| Crystal | Symmetry | System | Functional | Remark | Result | experimental value |
|---|---|---|---|---|---|---|
| In2AlGa2P4As | Cm | +2.4% uniaxial strain along [100] | LDA | - | calculated direct gap Eg,dir 0.825 eV | - |
| RePd12 | Im-3 | - | HSE06 | - | Poisson's ratio (Voigt–Reuss–Hill average) 0.348; polycrystalline longitudinal elastic wave velocity vl 4.454 km/s; shear sound speed (polycrystalline) 2.148 km/s; Debye temperature ΘD from the average sound velocity 288.9 K | - |
| NS | P21/c | - | AK13 | doubtful | electron effective mass 3.44 m0 | - |
| SrVF6 | R-3m | no spin | r²SCAN | - | calculated bandgap energy 0.0 eV | - |
| Pd5AuAgIn5 | Cm | +1% biaxial strain in the (100) plane, other dimensions held | r²SCAN | - | density of states within about 0.4 eV of the Fermi energy 0.375 states/eV per atom; energy relative to the unstrained structure 2.999 meV/atom; ⟨σ∥⟩ (tension positive) 2.261 GPa | - |
| Sn2SeSO10 | C2 | - | HSE06 | - | shortest O–neighbor distance in the first coordination shell 1.463 Å; longest O bond length in the first coordination shell 1.922 Å | - |
| Pt6AgAuZn4 | I4/mmm | - | HSE06 | doubtful: it includes the strain energy of another functional's geometry | formation energy from the elements -0.5 eV/atom | - |
| FeSn2 | I4/mcm | +1.5% shear strain between [100] and [001] | MVS | - | density of states within about 0.2 eV of the Fermi energy 0.510 states/eV per atom; spin polarization near the Fermi level -33.98 %; maximum local spin moment 2.279 μB | unstrained FeSn2 (C16 (CuAl2 type), I4/mcm): ordered moment 1.64 μB (for Fe, 5 K) |
| AuNCO | Cmcm | - | DD-r²SCANH+SOC | - | calculated direct gap Eg,dir 2.420 eV | - |
| ZrAuSn | P6_3/mmc | - | PET-OMAD-S (machine-learned potential) | - | formation energy from the elements -0.5 eV/atom | - |
| Sc2GaAlN4 | I-4 | -3% uniaxial strain along [110] | r²SCAN | - | static dielectric constant κ 11 | - |
| Al5PAs2Sb2 | I-4m2 | - | WC | - | electron effective mass 0.18 m0 | - |
| WMoCo | Imm2 | - | HSE06 | - | calculated bandgap energy 0.0 eV | - |
| Co2C | Pnnm | +0.8% uniaxial strain along [001] | LDA | - | density of states within about 0.2 eV of the Fermi energy 0.944 states/eV per atom | - |
| ordered W0.5Mo0.5O3 | P4/mmm | at 2.5 GPa | PBEsol | - | density of states within about 0.2 eV of the Fermi energy 0.180 states/eV per atom | - |
| HfZr2NiSi4 | Pm | - | r²SCAN | - | density of states within about 0.2 eV of the Fermi energy 0.511 states/eV per atom | - |
| MnNF | Pmn21 | at 2 GPa | r²SCAN | - | maximum local spin moment 2.520 μB | - |
| Ge5SSe3Te | R3m | - | GAM | - | calculated direct gap Eg,dir 0.416 eV | - |
| WReS2Te2 | Cm | - | r²SCAN+D3(BJ)-ATM | - | atomic volume 22 Å³ per atom | - |
| Sn2VMo2Te10 | P-3m1 | - | r²SCAN+SOC | - | density of states within about 0.4 eV of the Fermi energy 0.672 states/eV per atom; maximum local spin moment 2.134 μB; maximum absolute local orbital moment 0.067 μB | - |
| BaCuBiS3 | P21/m | - | r²SCAN | - | atomic volume 25 Å³ per atom | - |
| BN | P-6m2 | +3% uniaxial strain along [1-100] | r²SCAN+rVV10 | - | unit cell dimension a 2.555 Å; c 6.451 Å; crystal density 2.302 g/cm3; mean distance to the closest neighbouring atom 1.453 Å; shortest N–neighbor distance in the first coordination shell 1.453 Å; longest N bond length in the first coordination shell 1.480 Å | unstrained BN (cubic, F-43m): density 3.51 g/cm³; unstrained BN (α, hexagonal, P-6m2): a = 2.504, c = 6.661 Å |
| eta2-AlCu | C2/m | - | PBEsol | - | atomic volume 14 Å³ per atom | volume 14.03 Å³/atom (diffraction) |
| TaPd2Cu | P4/mmm | on the lattice of TaAu2Cu | r²SCAN | - | mean distance to the closest neighbouring atom 2.752 Å; average distance from the Pd site to its 12 nearest neighbors 2.831 Å | - |
| BaRhSO6 | P312 | +2.25% shear strain between [0001] and [11-20] | r²SCAN | - | mean distance to the closest neighbouring atom 1.812 Å; shortest Ba–neighbor distance in the first coordination shell 2.621 Å; longest Ba bond length in the first coordination shell 2.687 Å | - |
| Pb3SiO | Pm-3m | - | MACE-MPA-0 (machine-learned potential) | - | modulus of rigidity (Hill average) 18.14 GPa; isotropic Young's modulus in the Voigt–Reuss–Hill (VRH) scheme 50.31 GPa; elastic tensor component C11 114.1 GPa; elastic tensor component C12 53.74 GPa; elastic tensor component C44 12.74 GPa; Poisson's ratio (Voigt–Reuss–Hill average) 0.387 | - |
| Sr2Pt4SnGeSi2 | P-4m2 | at 8 GPa | PBEsol | - | density of states within about 0.2 eV of the Fermi energy 0.408 states/eV per atom | - |
| BAl4P4As | R3m | - | HSE06 | - | calculated bandgap energy 1.5 eV | - |
| YSeH | P-6m2 | - | BEEF-vdW | - | optical transition energy (median) 4.941 eV | - |
| Hf2Co6B | Fm-3m | -0.75% biaxial strain in the (001) plane | PBEsol | - | density of states within about 0.2 eV of the Fermi energy 0.820 states/eV per atom; spin polarization near the Fermi level 5.90 %; maximum local spin moment 0.338 μB; energy relative to the unstrained structure 1.522 meV/atom; ⟨σ∥⟩ (tension positive) -2.736 GPa | - |
| Ca2Ni6Cu3Ag | Imm2 | +1.5% uniaxial strain along [001] | AM05 | - | density of states within about 0.4 eV of the Fermi energy 1.078 states/eV per atom | - |
| PdSn3P4 | I-42m | - | SevenNet-l3i5 (machine-learned potential) | - | bulk modulus K 59 GPa | - |